{"compound": "KYNb2O6", "space_group": "P4/mmm, No. 123", "method": "TPSS", "calculated band-gap energy [eV]": 0.00}
{"compound": "Zr2CN", "space_group": "C2/m", "system": "+3.6% biaxial strain in the (001) plane, other dimensions held", "method": "PW91", "calculated band-gap energy [eV]": 0.00}
{"compound": "SrHfO3", "space_group": "Imma, No. 74", "experiment": "SrHfO3 (cubic perovskite, Pm-3m): band gap 6.1 eV", "method": "DFT (PBEsol)", "calculated band-gap energy [eV]": 3.98}
{"compound": "MnFeCoPd", "space_group": "Pmm2, No. 25", "system": "lattice parameters set to MnFeCoNi values", "method": "DFT (PBEsol)", "calculated band-gap energy [eV]": 0.00}
{"compound": "Pt3Ni3Pb2", "space_group": "P-4m2, No. 115", "method": "DFT (r2SCAN)", "calculated band-gap energy [eV]": 0.00}
{"compound": "CaZn4Cu", "space_group": "Cmmm, No. 65", "method": "PBE+D3(BJ)", "calculated band-gap energy [eV]": 0.00}
{"compound": "zinc blende CdTe", "system": "+0.5% axial strain in the [111] direction", "experiment": "unstrained CdTe (F-43m): band gap 1.56 eV (bulk)", "method": "revPBE", "calculated band-gap energy [eV]": 0.85}
{"compound": "TiSi3O8", "space_group": "C2", "method": "HSE03", "calculated band-gap energy [eV]": 5.88}
{"compound": "RhIrAl2", "space_group": "P4/mmm, No. 123", "system": "lattice parameters set to RhCoAl2 values", "method": "DFT (r2SCAN)", "calculated band-gap energy [eV]": 0.00}
{"compound": "Co5Pd", "space_group": "Amm2, No. 38", "system": "-1.5% equibiaxial strain in (001)", "method": "DFT (PBEsol)", "calculated band-gap energy [eV]": 0.00}
{"compound": "BaSrRuPbO6", "space_group": "I-4, No. 82", "method": "HSEsol", "calculated band-gap energy [eV]": 0.00}
{"compound": "cubic SrTiO3", "space_group": "Pm-3m", "system": "-1.5% uniaxial strain along [111]", "experiment": "unstrained SrTiO3 (Pm-3m): band gap 3.2 eV (powder, photoelectrochemical photocurrent spectrum)", "method": "GW (G0W0@PBE)", "calculated band-gap energy [eV]": 3.33}
{"compound": "HfTi2TaO8", "space_group": "Cmmm, No. 65", "method": "DFT (LDA)", "calculated band-gap energy [eV]": 0.00}
{"compound": "CdZnS2", "space_group": "R3m, No. 160", "system": "+3.38% [11-20]/[1-100] shear strain", "method": "HSE06@PBE", "calculated band-gap energy [eV]": 2.14}
{"compound": "HfSn2GeO8", "space_group": "Cmm2, No. 35", "method": "HSE06@PBE", "calculated band-gap energy [eV]": 3.84}
{"compound": "δ-HfN", "experiment": "band gap 0 eV (a metal, no gap)", "method": "HSE03", "calculated band-gap energy [eV]": 0.00}